First-principles data

- In4Te2SeS in P3m1: PBE+D3(BJ) lattice constant a 4.132 Å, lattice constant c 16.83 Å, density 5.509 g/cm³, mean distance to the nearest neighbour 2.717 Å, shortest distance from Se to its first shell of neighbours 2.678 Å, longest distance from Se to its first shell of neighbours 2.678 Å
- Sn3Se4Te2 in P-3m1, -1% biaxial strain in the (0001) plane: PBE+D3(BJ) lattice constant a 3.864 Å, lattice constant c 18.61 Å, density 6.400 g/cm³, mean distance to the nearest neighbour 2.800 Å, shortest distance from Sn to its first shell of neighbours 2.734 Å, longest distance from Sn to its first shell of neighbours 2.921 Å
- LuF3 in P-3m1, +2.4% biaxial strain in the (0001) plane: DFT (PBE) lattice constant a 3.966 Å, density 6.672 g/cm³, mean distance to the nearest neighbour 2.221 Å, longest distance from F to its first shell of neighbours 2.415 Å, strain normal to the (0001) plane -0.305 % [measured: unstrained LuF3 (orthorhombic, Pnma): density 8.3 g/cm³ (298 K)]
- ordered Bi2Se1.5Te1.5 in Pm, +1% biaxial strain in the (001) plane: PBE+D3(BJ) lattice constant a 11.93 Å, lattice constant b 4.274 Å, lattice constant c 12.08 Å, density 7.850 g/cm³, mean distance to the nearest neighbour 2.891 Å, shortest distance from Te to its first shell of neighbours 2.947 Å
- Ga3As2Sb in F222, Imm2 order: DFT (PBEsol) lattice constant a 5.816 Å, lattice constant b 5.817 Å, lattice constant c 17.44 Å, density 5.413 g/cm³, mean distance to the nearest neighbour 2.499 Å
- 1T-HfSe2: PBE+D3(BJ) lattice constant a 3.714 Å, lattice constant c 6.080 Å, density 7.692 g/cm³, mean distance to the nearest neighbour 2.666 Å, shortest distance from Hf to another atom 2.666 Å [measured: a = 3.733, c = 6.146 Å (C6), density 7.46 g/cm³]
- GeSi5 in P3m1, at 1 GPa: DFT (PBE) lattice constant a 3.883 Å, lattice constant c 18.99 Å, density 2.853 g/cm³, mean distance to the nearest neighbour 2.364 Å, shortest distance from Ge to its first shell of neighbours 2.390 Å, longest distance from Ge to its first shell of neighbours 2.413 Å
- Sr4NdMn5O15 in C2/m: PBE+U lattice constant a 16.46 Å, lattice constant b 5.476 Å, lattice constant c 6.706 Å, β of the conventional cell 105.9 °
- SrPbGeO4 in P2_12_12_1, +1.5% biaxial strain in the (010) plane: DFT (PBE) lattice constant a 6.181 Å, lattice constant b 7.357 Å, lattice constant c 10.25 Å, density 6.151 g/cm³, mean distance to the nearest neighbour 1.962 Å, shortest distance from O to its first shell of neighbours 1.770 Å
- Ga4AsPSb2 in P-4m2: DFT (PBE) lattice constant a 4.189 Å, lattice constant c 23.70 Å, density 5.016 g/cm³, mean distance to the nearest neighbour 2.531 Å, shortest distance from P to its first shell of neighbours 2.465 Å, longest distance from P to its first shell of neighbours 2.465 Å
- B2 HfCo in Pm-3m, at 12 GPa: DFT (PBEsol) (remark: not the ground state) lattice constant a 3.042 Å, density 14.01 g/cm³, mean distance to the nearest neighbour 2.634 Å, shortest distance from Co to its first shell of neighbours 2.634 Å, longest distance from Co to its first shell of neighbours 2.634 Å, change in volume -6.494 % [measured: HfCo (CsCl type, Pm-3m) at ambient pressure: a = 3.164 Å]
- Sc2Ge2Te5 in P-3m1, -2.4% biaxial strain in the (0001) plane: rev-vdW-DF2 lattice constant a 4.069 Å, lattice constant c 17.35 Å, density 5.829 g/cm³, mean distance to the nearest neighbour 2.894 Å, shortest distance from Sc to its first shell of neighbours 2.825 Å, longest distance from Sc to its first shell of neighbours 3.039 Å
- SmRuSi in P4/nmm: DFT (PBEsol) lattice constant a 4.204 Å, lattice constant c 6.677 Å, density 7.868 g/cm³, mean distance to the nearest neighbour 2.616 Å, shortest distance from Ru to its first shell of neighbours 2.398 Å, longest distance from Ru to its first shell of neighbours 2.398 Å [measured: a = 4.183, c = 6.686 Å (diffraction)]
- LiRuN in P6_3mc, +2.4% biaxial strain in the (0001) plane: DFT (PBEsol) lattice constant a 3.238 Å, lattice constant c 8.367 Å, density 5.335 g/cm³, mean distance to the nearest neighbour 2.087 Å, shortest distance from Li to its first shell of neighbours 2.433 Å, longest distance from Li to its first shell of neighbours 2.433 Å
- MnFePtNi in Cmmm, at 3 GPa: DFT-LDA lattice constant a 7.126 Å, lattice constant b 10.03 Å, lattice constant c 2.558 Å, density 13.25 g/cm³, mean distance to the nearest neighbour 2.349 Å, shortest distance from Mn to its first shell of neighbours 2.102 Å
- TiWN in P3m1, +3% uniaxial strain along [0001]: DFT (PBE) lattice constant a 2.979 Å, lattice constant c 4.848 Å, density 10.95 g/cm³, mean distance to the nearest neighbour 2.105 Å, shortest distance from Ti to its first shell of neighbours 2.086 Å, longest distance from Ti to its first shell of neighbours 2.086 Å
- In2AlAs3 in P3m1, -2.4% uniaxial strain along [11-20]: DFT (PBEsol) lattice constant a 4.206 Å, lattice constant c 10.35 Å, density 5.130 g/cm³, mean distance to the nearest neighbour 2.529 Å, shortest distance from In to its first shell of neighbours 2.588 Å, longest distance from In to its first shell of neighbours 2.636 Å
- ordered Zr0.5Hf0.5N in Pmmn, -0.75% uniaxial strain along [010]: DFT (PBE) lattice constant a 3.175 Å, lattice constant b 5.427 Å, lattice constant c 5.504 Å, density 10.43 g/cm³, mean distance to the nearest neighbour 2.266 Å, shortest distance from Zr to its first shell of neighbours 2.300 Å
- Ho2Eu2C5 in Pbam: PBE+U lattice constant a 6.675 Å, lattice constant b 12.81 Å, lattice constant c 3.754 Å
- InGa2AlO6 in R3: DFT (PBE) lattice constant a 5.143 Å, lattice constant c 13.65 Å, density 6.009 g/cm³, mean distance to the nearest neighbour 1.953 Å, shortest distance from O to its first shell of neighbours 1.913 Å, longest distance from O to its first shell of neighbours 2.292 Å
- HfTiO4 in C2/m: DFT (PBEsol) lattice constant a 10.75 Å, lattice constant b 3.878 Å, lattice constant c 7.740 Å, density 6.408 g/cm³, mean distance to the nearest neighbour 1.960 Å, β of the conventional cell 111.1 ° [measured: HfTiO4 (Pbcn): density 7.21 g/cm³]
- CuAu-ordered GaP0.5As0.5: DFT (PBEsol) lattice constant a 3.923 Å, lattice constant c 5.545 Å, density 4.775 g/cm³, mean distance to the nearest neighbour 2.388 Å, shortest distance from Ga to its first shell of neighbours 2.373 Å, longest distance from Ga to its first shell of neighbours 2.431 Å
- CsCl-type PdAl: DFT (PBE) lattice constant a 3.076 Å, density 7.608 g/cm³, mean distance to the nearest neighbour 2.664 Å, shortest distance from Al to its first shell of neighbours 2.664 Å, longest distance from Al to its first shell of neighbours 2.664 Å [measured: a = 3.036 Å (β), density 7.812 g/cm³ (cubic, phase stable above 1128 K, X-ray)]
- Ge6Si5C in P3m1, at 20 GPa: DFT (PBEsol) lattice constant a 3.571 Å, lattice constant c 18.19 Å, density 4.861 g/cm³, mean distance to the nearest neighbour 2.182 Å, shortest distance from Si to its first shell of neighbours 2.096 Å, longest distance from Si to its first shell of neighbours 2.277 Å